Calculated properties

mBEEF predicts that Co1 Mn2 Pd3 Pt2 (space group Amm2) (remark: doubtful: it includes the strain energy of another functional's geometry) has a formation energy of -0.4 eV/atom.
GGA-PBEsol predicts that Hf7 O30 W6 (space group P3) has a density of states within about 0.4 eV of the Fermi level of 0.188 states/eV per atom, a shear modulus (Hill average) of 64.83 GPa, a Young's modulus (Hill average) of 162.3 GPa, an elastic constant C11 of 187.8 GPa, an elastic constant C12 of 86.41 GPa and an elastic constant C13 of 60.52 GPa.
DD-RSH-CAM predicts that rhombohedral Ba2BiTaO6 has a calculated band gap of 4.2 eV. In the lab, Ba2BiTaO6 (R-3) shows a band gap of 3.2 eV (film, 40 nm, optical absorption).
PBEsol+SOC gives As2 Mn1 O6 (space group P-31m) (uud spin arrangement) a calculated band gap of 0.7 eV.
HLE16 predicts that C2 Cd1 Fe1 O6 (space group R-3) (moments aligned ferromagnetically) has a largest spin moment on one atom of 3.682 μB.
r²SCAN predicts that Br2 Ca1 Cl1 Cs1 (space group Cmcm) has a formation energy of -2.4 eV/atom.
r²SCAN+rVV10 predicts that Ba2 S6 Sn1 Ti1 (space group P4mm) (remark: doubtful: the gap is so narrow that the bands may be crossed or inverted) has a calculated band gap of 0.0 eV.
mBEEF predicts that As1 Au1 Ca1 (space group P4/nmm) has a volume of 22 Å³/atom.
PET-OMAD-S (machine-learned potential) predicts that Ca3LaTe4 (space group Cmmm) has a shear modulus (Hill average) of 21.85 GPa, a Young's modulus (Hill average) of 55.78 GPa, a Poisson's ratio (Hill average) of 0.276, a longitudinal speed of sound in a polycrystal of 3.736 km/s, a transverse speed of sound in a polycrystal of 2.077 km/s and an elastic Debye temperature of 218.0 K.
r²SCAN predicts that Al2 C2 Nb1 Zr3 (space group P-6m2) has a density of states within about 0.4 eV of the Fermi level of 0.369 states/eV per atom and an energy relative to the P3m1 order of 2.491 meV/atom.
optPBE-vdW gives Fe2 Ge1 La1 (space group P63/mmc) a volume of 19 Å³/atom.
GGA-PBEsol gives CH3GeNO (space group Pnma) an electron effective mass of 1.05 m_e.
GGA-PBEsol predicts that Al1 Co1 Cu1 (space group P3m1) has a transverse speed of sound in a polycrystal of 3.071 km/s and an elastic Debye temperature of 443.3 K.
HSE gives Ca1 Pt2 Si1 Zn1 (space group P4/nmm) a volume of 18 Å³/atom.
CAM-B3LYP predicts that Rb2AgHoF6 (space group I4/m) has a calculated band gap of 8.0 eV.
optB88-vdW predicts that C1 Se2 (space group P42/mnm) has a lowest optical phonon at the zone centre (negative if imaginary) of 31.45 cm⁻¹.
r²SCAN gives Sn3GeO8 (space group Immm) a median energy of the optical transitions of 9.790 eV.
r²SCAN+rVV10 gives B2 Ga1 In4 P7 (space group Imm2) (remark: doubtful: it includes the strain energy of another functional's geometry) a formation energy of -0.2 eV/atom.
HSE gives Co1 Ni1 Pt1 Si3 (space group Pmm2) (remark: doubtful: it includes the strain energy of another functional's geometry) a formation energy of -0.3 eV/atom.
GGA-PBEsol predicts that Hg5 Se5 Te1 Zn1 (space group Pmm2) has a volume of 29 Å³/atom.
vdW-DF-C09 predicts that Al1 Ru3 Sb1 Y1 (space group P-6m2) has a calculated band gap of 0.0 eV.
HSE predicts that Fe2CoNiGe8 (space group Immm) (+0.8% biaxial strain in the (010) plane) has a calculated band gap of 0.0 eV.
HSE gives Zn2Sb2O7 (space group C2/m) (-1.2% uniaxial strain along [001]) a lattice constant a of 6.214 Å, a lattice constant b of 9.743 Å, a lattice constant c of 5.283 Å, a density of 5.056 g/cm³, a mean distance to the nearest neighbour of 1.925 Å and a shortest distance from Sb to its first shell of neighbours of 1.894 Å.
MACE-MPA-0 (machine-learned potential) gives Co1 Fe2 Ni3 (space group P3m1) a volume of 11 Å³/atom.
MACE-MPA-0 (machine-learned potential) gives Li2 O6 Ru1 Sc1 (space group Fm-3m) a volume of 12 Å³/atom.
MS2 gives Hg1 P2 Rb4 (space group R-3m) (remark: doubtful: it includes the strain energy of another functional's geometry) a formation energy of -0.4 eV/atom.
GGA-PBEsol gives Ag3 Au1 Ca1 In2 Mg1 (space group Cm) a lattice constant a of 8.450 Å, a lattice constant b of 4.698 Å, a lattice constant c of 8.594 Å, a density of 8.632 g/cm³ and a mean distance to the nearest neighbour of 2.835 Å.
MACE-MPA-0 (machine-learned potential) gives RhNi3Cu3Al (space group R3m) a volume of 12 Å³/atom.
r²SCAN+D3(BJ) predicts that KNaZnCdBiSb (space group P3m1) has a density of states within about 0.2 eV of the Fermi level of 0.049 states/eV per atom.
r²SCAN+SOC predicts that W3Co2Al3 (space group P-62m) has a density of states within about 0.2 eV of the Fermi level of 0.580 states/eV per atom.
r²SCAN gives Ge4 Se1 Sn3 Te6 (space group C2/m) (remark: doubtful: the gap is so narrow that the bands may be inverted) an electron effective mass of 0.07 m_e.
HISS predicts that Cr1 Ge1 Mn2 S6 (space group R3) has a largest spin moment on one atom of 4.308 μB.